Q: What does PBEsol give for HfPt$_2$In (space group P4/mmm, No. 123)?
A: The average volume per atom is 18 Å³ per atom.

Q: What does r²SCAN give for MgNb$_2$O$_6$ (space group C2/m, No. 12)?
A: The density is 4.557 g/cm^3, the mean distance to the closest neighbouring atom is 1.872 Å, the cell parameter a is 9.841 Å, the b lattice parameter is 3.745 Å, the lattice constant c is 6.685 Å and the conventional-cell β is 115.1 degrees.
Experiment gives MgNb2O6 (magnocolumbite, Pbcn) a density of 4.99 g/cm³.

Q: What does AFQMC give for cubic SrF$_2$ (space group Fm$\bar{3}$m, No. 225)?
A: The atomisation energy per atom is 5.371 eV per atom.
When SrF2 (Fm-3m) is measured, the cohesive energy is 368.3 kcal/mol.

Task: estimate the TASK result for ordered SnS$_{1.5}$Se$_{0.5}$ (space group Ima2, No. 46) (-3% biaxial strain in the (001) plane, other dimensions held).
Answer: calculated electronic band gap 1.4 eV

Q: What does MACE-MPA-0 (machine-learned potential) give for Ru$_2$PtNi (space group Cmmm, No. 65) (+2.4% biaxial strain in the (100) plane, other dimensions held)?
A: The strain energy per atom is 29.34 meV atom⁻¹ and the average in-plane normal stress (+ tensile, − compressive) is 13.22 GPa.

Task: estimate the r²SCAN result for Ag$_2$CdPbS$_2$Se$_2$ (space group Fmm2, No. 42) (+2.4% shear strain between [100] and [010]).
Answer: minimum optical phonon frequency ω$_{min}$ at the Γ point (imaginary modes negative) 26.44 cm⁻¹

Q: What does optB88-vdW give for Ba2CdH6 (space group Fm-3m)?
A: The average volume per atom is 15 Å³ per atom.

Q: What does GW (G₀W₀@HSE06) give for Ca$_2$As$_2$O$_7$ (space group C2/m, No. 12) (on the lattice of Ca2Ta2O7)?
A: The calculated min. direct gap is 6.431 eV.

Q: What does r²SCAN give for BaSr$_2$MgTe$_4$ (space group Cmmm, No. 65)?
A: The formation energy per atom is -1.8 eV per atom.

Task: estimate the LDA (VWN) result for Co$_7$In (space group Fm$\bar{3}$m, No. 225) (on the lattice of Rh7In).
Answer: density of states within about 0.2 eV of the Fermi energy 1.932 states/eV per atom, spin polarization ratio near the Fermi energy -83.00 % and maximum local spin moment 1.922 μ_B

Task: estimate the PBEsol result for Cs4PdPtH4 (space group Cmmm).
Answer: average volume per atom 25 Å³ per atom

Task: estimate the r²SCAN result for ordered Rb$_{0.5}$Li$_{0.5}$Cl (space group P4/nmm, No. 129) (+2.4% uniaxial strain along [001], other dimensions held) (remark: without LO-TO splitting).
Answer: highest Γ-point phonon frequency 379 cm⁻¹

Task: estimate the AM05 result for BaAg2HfSe3S (space group P1).
Answer: formation energy per atom -1.0 eV per atom

Task: estimate the HSE06 result for ordered Sn$_{0.5}$Si$_{0.5}$O$_2$ (space group Cmmm, No. 65) (-4.5% biaxial strain in the (001) plane, other dimensions held).
Answer: calculated min. direct gap 5.475 eV

Task: estimate the PBEsol result for zinc blende AlP (space group F$\bar{4}$3m, No. 216) (+2% uniaxial strain along [110]).
Answer: strain energy per atom 3.036 meV atom⁻¹ and applied uniaxial stress (σ > 0 for tension) 2.355 GPa

Q: What does r2SCAN+rVV10 give for ordered SnS$_{1.5}$Te$_{0.25}$Se$_{0.25}$ (space group Cm, No. 8)?
A: The formation energy per atom is -0.5 eV per atom.

Task: estimate the PBEsol result for SrTaN$_2$ (space group R$\bar{3}$m, No. 166) (on the lattice of CaTaN2).
Answer: ab-plane electron-phonon resistivity at 300 K 20.39 μΩ cm, c-axis electron-phonon resistivity at 300 K 25.83 μΩ cm, EPC constant λ 0.630 and average distance an electron travels between collisions at 300 K 5.289 nm

Task: estimate the PET-OMat-S (machine-learned potential) result for GaAlIn2As2PSb (space group Pm).
Answer: bulk modulus K 53 GPa

Q: What does SCAN+rVV10 give for Ga$_3$AlNSb$_3$ (space group Pmm2, No. 25)?
A: The density of states within about 0.2 eV of the Fermi energy is 0.169 states/eV per atom.

Q: What does PBEsol give for Ca$_2$IrRhN$_2$ (space group Pmmm, No. 47)?
A: The formation energy per atom is -0.7 eV per atom.

Q: What does PET-OMat-S (machine-learned potential) give for In$_2$GaPAs$_2$ (space group P3m1, No. 156) (remark: without LO-TO splitting)?
A: The highest Γ-point phonon frequency is 301 cm⁻¹.

Task: estimate the DD-r2SCANH result for HfSnO$_4$ (space group Cmmm, No. 65) (-4.5% biaxial strain in the (001) plane, other dimensions held).
Answer: calculated electronic band gap 5.8 eV

Task: estimate the PET-OMAD-S+D3(BJ) (machine-learned potential) result for BeH$_2$ (space group I$\bar{4}$2d, No. 122).
Answer: average volume per atom 7 Å³ per atom
Experimentally, BeH2 (Ibam) has a volume of 8.09 Å³/atom (diffraction).

Task: estimate the TASK result for Rb2AuCuSe2 (space group C2/m) (remark: doubtful).
Answer: hole effective mass m$_h$* harmonically averaged over directions 0.532 m0